Computed values

## Pd3PtGeSi3 in P4mm
DFT-PBEsol results
atomic volume: 14.5 Å³/atom

## MgCuIn in F-43m
DFT (LDA) results
atomic volume: 19.0 Å³/atom

## SrRhAs in P63/mmc
DFT-r2SCAN results
atomic volume: 23.1 Å³/atom

## Ti2AlC in R3m
DFT-PBEsol results
atomic volume: 13.6 Å³/atom

## Ba4GeP in P4/mmm
DFT (LDA) results
atomic volume: 36.9 Å³/atom

## Bi3O4I in P4/mmm
BEEF-vdW results
atomic volume: 20.2 Å³/atom

## cesium tin chloride in I4/mcm
MACE-MPA-0 (machine-learned potential) results
atomic volume: 35.3 Å³/atom
measured: CsSnCl3 (Pm-3m): volume 33.35 Å³/atom (diffraction)

## Hf2SnSb3 in P-4m2
DFT-r2SCAN results
atomic volume: 23.8 Å³/atom

## LiZnSn in F-43m
DFT-HSE06 results
atomic volume: 19.6 Å³/atom

## HfSc2Ru3 in P4/mmm
DFT-r2SCAN results
atomic volume: 16.5 Å³/atom

## Cu2Sb-type manganese aluminum germanide in P4/nmm
DFT-r2SCAN results
atomic volume: 14.8 Å³/atom
measured: volume 15.15 Å³/atom (diffraction)

## Sc3ZnN in P63/m
PBEsol+U results
atomic volume: 17.1 Å³/atom

## MgCdSSe in P3m1
DFT (LDA) results
atomic volume: 24.4 Å³/atom

## Sc2ZrGa in P4/mmm
r²SCAN+SOC results
atomic volume: 21.3 Å³/atom

## L12 PtPd3
DFT-r2SCAN results
atomic volume: 15.0 Å³/atom

## Cu2CdSiTeS3 in Cm
DFT-HSE06 results
atomic volume: 21.4 Å³/atom

## BaIn2 in Imma
WC results
atomic volume: 31.5 Å³/atom

## Sn2Cd3STe4 in R3m
PET-OMAD-S (machine-learned potential) results
atomic volume: 34.5 Å³/atom

## C40 tantalum digermanide
DFT (LDA) results
atomic volume: 15.5 Å³/atom
measured: volume 15.79 Å³/atom (diffraction)

## GaAl2BP4 in Pmm2
DFT-HSE06 results
atomic volume: 18.0 Å³/atom

## ScAl3N4 in P3m1
DFT-r2SCAN results
atomic volume: 11.4 Å³/atom

## InGaPAs in R3m
DFT-PBEsol results
atomic volume: 24.0 Å³/atom

## CdGa4Bi4Te in R3m, +1.5% isotropic strain within the (11-20) plane
HISS+SOC results
atomic volume: 33.0 Å³/atom

## NiGaO3 in P63/mmc, -1% isotropic strain within the (11-20) plane
HSEsol results
atomic volume: 9.7 Å³/atom

## RbLiO in F-43m
SevenNet-0 (machine-learned potential) results
atomic volume: 19.1 Å³/atom
measured: RbLiO (Pnma): volume 17.11 Å³/atom (diffraction)

## SrPtGe2 in R-3m
DFT-r2SCAN results
atomic volume: 21.8 Å³/atom

## scandium nitride in P-6m2
DFT-PBEsol results
atomic volume: 11.5 Å³/atom
measured: ScN (Fm-3m): volume 11.46 Å³/atom (diffraction)

## CuAgB2S4 in I-4
PBEsol+U results
atomic volume: 14.8 Å³/atom

## SrLaSbS in R3m
SevenNet-0 (machine-learned potential) results
atomic volume: 31.9 Å³/atom

## TiV2Ga3 in Cmmm, uniaxially strained by +2.4% along [010]
r²SCAN+SOC results
atomic volume: 14.3 Å³/atom

## cadmium gallium telluride in P-42m
DFT-r2SCAN results
atomic volume: 32.8 Å³/atom
measured: CdGa2Te4 (I-4): volume 31.32 Å³/atom (diffraction)

## Pd3CuNi2In6 in R-3
DFT-r2SCAN results
atomic volume: 19.0 Å³/atom